BLYP run on CaB₆ (Pm3̄m) finished: ΔHf = -0.5 eV/atom; vs observed: formation enthalpy -28.6 kcal/mol (298 K)
HSEsol run on AlB2-type VB₂ finished: isotropic shear modulus = 285 GPa, Young's modulus (isotropic average) = 661 GPa, aggregate Poisson's ratio = 0.162, C11 = 781 GPa, C12 = 135 GPa, C13 = 132 GPa; vs observed: Young's modulus 510 GPa
rev-vdW-DF2 run on LaFe₄Sb₁₂ (Im3̄) finished: a-axis length = 9.148 Å; vs observed: a = 9.139 Å (filled skutterudite)
vdW-DF3-opt2 run on Ni2TiSn (Fm-3m) finished: ΔHf = -0.5 eV/atom; vs observed: formation enthalpy -187 kJ/mol (298 K, direct reaction calorimetry)